First-principles data

According to HISS, GaNb4S8 (space group F-43m) (on the r2SCAN structure) has a calculated VBM–CBM gap of 0.00 eV. As measured, it has a band gap of 0.13 eV (cubic lacunar spinel, single crystal, 300 K, infrared reflectivity).

At the PBE0 level, RbPb2Cl5 (space group P21/c) shows a calculated VBM–CBM gap of 5.34 eV. In the lab, it shows a band gap of 4.83 eV (monoclinic).